Simulation summary

DD-r2SCANH with spin-orbit coupling gives β-ZnP2O6 a calculated energy gap of 9.59 eV.

HSE06 gives Cl2 Se2 Ta1 (space group C2/m) a calculated energy gap of 1.15 eV.

r2SCAN predicts that CsTlTa2S6 (space group Cm) has a calculated energy gap of 1.31 eV.

In experiments on BiTeI (trigonal layered ambient-pressure phase, P3m1), the band gap is 0.38 eV. r2SCAN+D4 gives BiTeI (space group Pnma) a calculated energy gap of 1.44 eV.

HSE06 predicts that Rb2NdScSe4 (space group R3m) (remark: 4f levels left out) has a calculated energy gap of 2.34 eV.

HSE06 gives post-perovskite NaZnF3 (space group Cmcm) a calculated energy gap of 6.67 eV.

PBE predicts that Os1 Ta3 (space group I4/mmm) has a calculated energy gap of 0.00 eV.

r2SCAN predicts that Be1 Ge1 Mg1 (space group P4/nmm) has a calculated energy gap of 0.00 eV.